| compound | space group | case | theory | remark | result | measured |
|---|---|---|---|---|---|---|
| orthorhombic Na3Br2Cl | Cmcm, no. 63 | - | GGA-PBEsol | - | cell volume per atom 24.8 Å^3/atom | - |
| rhombohedral Lu2IrNi3 | R-3m, no. 166 | - | r²SCAN | without LO-TO splitting | highest Γ-point phonon frequency 284 cm-1 | - |
| rhombohedral InGa4N5 | R3m, no. 160 | - | HSE | without LO-TO splitting | highest Γ-point phonon frequency 747 cm-1 | - |
| Pt4P3N5 | R3 | - | MACE-MPA-0 (machine-learned potential) | - | bulk modulus B0 116 GPa | - |
| InGa2Al3Se3S3 | P31m | - | HSE06+D3 | - | cell volume per atom 24.4 Å^3/atom | - |
| monoclinic LuAlO3 | P2_1/m, no. 11 | - | r²SCAN | - | Hill shear modulus 72.03 GPa; E_Hill 187.6 GPa; Poisson's ratio (Voigt–Reuss–Hill average) 0.302; polycrystalline longitudinal elastic wave velocity vl 6.296 km/s; transverse wave speed cT in a polycrystalline solid 3.353 km/s | - |
| tetragonal Sc2HfInC | P4/mmm, no. 123 | +1% [110] uniaxial strain | LDA+SOC | - | density of states N(E) averaged over approximately EF ± 0.2 eV 0.429 states/eV per atom | - |
| rhombohedral HfTeH2 | R3m, no. 160 | - | HSE | without LO-TO splitting | highest Γ-point phonon frequency 1299 cm-1 | - |
| monoclinic Sr2H4SeS3 | Cm, no. 8 | -1% [001] uniaxial strain | r2SCAN+D3(BJ) | - | length of lattice vector a 14.32 Å; b-axis lattice constant 4.699 Å; lattice constant c 8.009 Å; crystallographic density Dx 2.643 g/cm^3; mean nearest-neighbour (NN) spacing 1.695 Å; shortest S nearest-neighbour distance 1.341 Å | - |
| tetragonal Mg2SnSiN4 | I-42m, no. 121 | at 8 GPa | DD-RSH-CAM | - | computed Eg (direct) 4.211 eV | - |
| AlB2-type MnB2 | P6/mmm, no. 191 | strained +1.12% in shear between [0001] and [11-20] | optB88-vdW | - | density of states N(E) averaged over approximately EF ± 0.4 eV 0.283 states/eV per atom; largest local magnetic moment (spin contribution) 2.276 Bohr magnetons; E_strain 0.369 meV per atom; τ_shear 1.384 GPa | unstrained MnB2 (P6/mmm): ordered moment = 2.6 μB (powder, for Mn, neutron diffraction) |
| Bi4As2Se3S | Cm | - | BEEF-vdW | - | enthalpy of formation -0.25 eV/atom | - |
| trigonal SnGe3Se4 | P3m1, no. 156 | - | PET-OMat-S (machine-learned potential) | doubtful: it includes the strain energy of another functional's geometry | enthalpy of formation -0.24 eV/atom | - |
| tetragonal PbCl4 | I-42m, no. 121 | - | PBEsol+D3(BJ) | without LO-TO splitting | highest Γ-point phonon frequency 329 cm-1 | - |
| orthorhombic RhGeO4 | Cmmm, no. 65 | -1% [010] uniaxial strain | vdW-DF3-opt1 | - | density of states N(E) averaged over approximately EF ± 0.2 eV 0.473 states/eV per atom; E_strain 1.604 meV per atom; uniaxial stress (+ tensile, − compressive) -5.413 GPa | - |
| rhombohedral ZnSiO3 | R3c, no. 161 | - | mBEEF | - | hole effective mass mh* harmonically averaged over directions 1.990 m0 | - |
| orthorhombic Fe5Ga | Cmmm, no. 65 | - | N12 | - | enthalpy of formation -0.11 eV/atom | - |
| monoclinic NaLiSrBr4 | Cm, no. 8 | at 3 GPa | WC | - | cell volume per atom 26.1 Å^3/atom | - |
| tetragonal Ga2AlBP4 | P-42m, no. 111 | - | PET-OMat-S (machine-learned potential) | - | frequency of the lowest Γ-point optical mode (negative values denote imaginary frequencies) 108.4 cm-1 | - |
| orthorhombic FeBi2 | Pnnm, no. 58 | - | GGA-PBEsol | doubtful: it relaxed to a cell whose proportions differ from the given one's by over 8% | frequency of the lowest Γ-point optical mode (negative values denote imaginary frequencies) 65.91 cm-1 | - |
| SnGeSi2O8 | C2/m | - | MGGAC | - | computed Eg (direct) 4.070 eV | - |
| Y3IrPd2Al3 | P-62m | - | HSE | - | computed band gap Eg 0.00 eV | - |
| Sr2Cu3Sn | R-3m | - | r2SCAN+D3(BJ)-ATM+SOC | - | density of states N(E) averaged over approximately EF ± 0.2 eV 0.459 states/eV per atom | - |
| rhombohedral ZnHfO3 | R3c, no. 161 | - | TASK | doubtful | hole effective mass mh* harmonically averaged over directions 3.226 m0 | - |